With PBE, we obtain for BVO4 (space group I-4) (at 4 GPa) a conduction-band effective mass of 3.52 m_0. With MACE-MPA-0 (machine-learned potential), we obtain for MgCd2O3 (space group P-3m1) (-2% biaxial strain in the (0001) plane) a mean atomic volume of 12 Å³/atom. Calculations on Al5 As2 P1 Sb2 (space group #8) (uniaxially strained by -2.4% along [001]) with PET-MAD-S 1.6 (machine-learned potential) yield a strain energy E_s of 5.220 meV atom⁻¹ and a uniaxial tensile stress (negative in compression) of -2.784 GPa. Experimentally, GaAs (F-43m) at ambient pressure has a highest zone-centre phonon of 269 cm⁻¹ (far-infrared ellipsometry). With PET-OMat-S (machine-learned potential), we obtain for SC16 GaAs (space group Pa-3) (at 4 GPa) (remark: without LO-TO splitting) a highest Γ-point phonon frequency of 258 cm^-1.